First-principles data

Cs$_3$Lu$_2$Cl$_9$ (P$\bar{3}$m1) by hybrid DFT (HSE06) → calculated band gap 6.21 eV
Li$_2$BiO$_3$ (C2) by DD-r2SCANH with spin-orbit coupling → calculated band gap 2.43 eV
BaLaF$_5$ (I4$_1$md) by DFT (r2SCAN) → calculated band gap 6.55 eV
RbCuSe (P63/mmc) by hybrid DFT (HSE06) → calculated band gap 1.31 eV
PbBiTe$_4$ (P$\bar{3}$m1) by r2SCAN+rVV10 → calculated band gap 0.64 eV
KZnSb (P6$_3$/mmc) by hybrid DFT (HSE06) → calculated band gap 1.25 eV
SrB$_2$O$_3$F$_2$ (P6$_3$cm) by hybrid DFT (HSE06) → calculated band gap 8.82 eV
LiCaAlF$_6$ (P312) by DD-r2SCANH → calculated band gap 14.18 eV [lab value: LiCaAlF6 (P-31c): optical gap = 10.7 eV (optical absorption edge)]
K$_2$Ni$_2$F$_9$ (P$\bar{3}$m1) by r2SCAN+U → calculated band gap 0.22 eV
irarsite (IrAsS) (P2$_1$3) by hybrid DFT (HSE06) → calculated band gap 2.38 eV
NaBa$_2$NCl$_2$ (P$\bar{3}$m1) by r2SCAN+rVV10 → calculated band gap 1.48 eV
LuPaO$_4$ (R$\bar{3}$m) by DFT (r2SCAN) → calculated band gap 3.40 eV
LaAuSn (F$\bar{4}$3m) by hybrid DFT (HSE06) → calculated band gap 0.33 eV
K35F39 (P-1) by hybrid DFT (HSE06) → calculated band gap 3.10 eV
LaOs$_3$B$_2$ (P6/mmm), no spin by DFT (r2SCAN) → calculated band gap 0.00 eV
Li3CdZn2Sb3 (Imm2) by hybrid DFT (HSE06) → calculated band gap 1.36 eV
double perovskite Cs$_2$NaInCl$_6$ by HSEsol → calculated band gap 4.58 eV [lab value: optical gap = 4.9 eV (powder, UV-vis absorption)]
K$_2$C$_7$N$_{10}$ (P1) by hybrid DFT (HSE06) → calculated band gap 2.75 eV
Fe$_2$Ge$_2$O$_7$ (C2/m) by hybrid DFT (HSE06) → calculated band gap 3.78 eV
Sn2P2S6 (C2/c) by r2SCAN+rVV10 → calculated band gap 2.26 eV
SnRu$_2$S$_4$ (Fd$\bar{3}$m) by DFT-PBE → calculated band gap 0.00 eV
Cs$_2$PbO$_3$ (Cmcm) by GW (G₀W₀@HSE06) → calculated band gap 3.84 eV
K$_2$Mg$_2$BiSb (P4/nmm) by hybrid DFT (HSE06) → calculated band gap 1.30 eV
NiAs-type NiBi (P63/mmc) by DFT (r2SCAN) → calculated band gap 0.00 eV [lab value: band gap = 0 eV (B8_1, a metal, no gap)]
Sc2Cu2Be15 (R-3m) by DFT (r2SCAN) → calculated band gap 0.00 eV
Sr$_2$VMoO$_6$ (Fm$\bar{3}$m) by hybrid DFT (HSE06) → calculated band gap 1.40 eV
CaCoSi (P4/nmm) by DFT (r2SCAN) → calculated band gap 0.00 eV
NaSbF$_6$ (P312) by hybrid DFT (HSE06) → calculated band gap 7.78 eV
TlAgF$_6$ (P$\bar{1}$) by hybrid DFT (HSE06) → calculated band gap 2.82 eV
NaLaS2 (P63mc) by GW (G₀W₀@r2SCAN) → calculated band gap 4.07 eV
Cs$_2$TlGaCl$_6$ (Fm$\bar{3}$m) by hybrid DFT (HSE06) → calculated band gap 3.22 eV
Na2PtBr6 (Fm-3m) by hybrid DFT (HSE06) → calculated band gap 1.88 eV